| crystal | space group | system | functional | remark | mean atomic volume [Å^3/atom] | lab value |
|---|---|---|---|---|---|---|
| In2AlP2As | Cm | -1% uniaxial strain along [010] | PET-MAD-S 1.6+D3(BJ) (machine-learned potential) | - | 24.2 | - |
| tetragonal Hf2ZrSiO8 | #115 | pressurized to 1.5 GPa | GGA-PBE | - | 10.8 | - |
| orthorhombic Cu2CoPtAl4 | #65 | - | MACE-MPA-0 (machine-learned potential) | doubtful: it relaxed to a cell whose proportions differ from the given one's by over 8% | 13.1 | - |
| wurtzite boron arsenide | #186 | (0001) plane strained biaxially by -2.4% | GGA-PBE | - | 13.4 | unstrained BAs (F-43m): volume 13.63 Å³/atom (diffraction) |